TiTaO4 (space group P-421m), -2.25% biaxial strain in the (001) plane / GGA-PBEsol / volume: 10.9 Å^3/atom
Al4 S1 Se2 Te1 (space group P3m1) / DFT-LDA / volume: 24.4 Å^3/atom
1T-hafnium diselenide, (0001) biaxial strain, ε = +0.75% / DFT-LDA / volume: 23.6 Å^3/atom
palladium antimonide (space group F4̄3m) / GGA-PBE / volume: 27.1 Å^3/atom [experimental value: PdSb (P63/mmc): volume = 20.10 Å³/atom (diffraction)]
2H-silicon carbide (space group P6₃mc) / DFT-LDA / volume: 10.3 Å^3/atom [experimental value: volume = 10.34 Å³/atom (diffraction)]
zirconium silicate (space group F4̄3m) / SCAN / volume: 23.2 Å^3/atom [experimental value: ZrSiO4 (I41/amd): volume = 10.99 Å³/atom (diffraction)]
MnHg2S3 (space group I-4m2) / GGA-PBEsol / volume: 23.3 Å^3/atom
LaLuAl2O6 (space group R32) / GGA-PBEsol / volume: 10.5 Å^3/atom
cubic K3Sb (space group Fm-3m), at 1.5 GPa / GGA-PBEsol / volume: 33.7 Å^3/atom [experimental value: K3Sb (Fm-3m) at ambient pressure: volume = 38.29 Å³/atom (diffraction)]
ordered Zr₀.₅Ti₀.₅Si₂ (space group Amm2), (001) biaxial strain, ε = +1% / PET-MAD-S 1.6 (machine-learned potential) / volume: 15.6 Å^3/atom
K2NiF4-type barium orthoplumbate / PBEsol+D3(BJ) / volume: 17.5 Å^3/atom [experimental value: volume = 17.44 Å³/atom (diffraction)]
β-silicon nitride (space group P6₃/m), (0001) biaxial strain, ε = +1.5% / PBE+D3 / volume: 10.8 Å^3/atom [experimental value: unstrained Si3N4 (P63/m): volume = 10.39 Å³/atom (150 K, diffraction)]
ordered GaTe₀.₇₅S₀.₂₅ (space group Cmmm) / PET-MAD-S 1.6 (machine-learned potential) / volume: 27.3 Å^3/atom
As1 Cd2 I1 (space group P3m1) / GGA-PBE / volume: 36.0 Å^3/atom
C4 Nb3 Si2 Ti3 (space group P3m1) / GGA-PBEsol / volume: 12.2 Å^3/atom
ordered Mg₀.₇₅Cd₀.₂₅S (space group P6̄m2) / GGA-PBE / volume: 23.1 Å^3/atom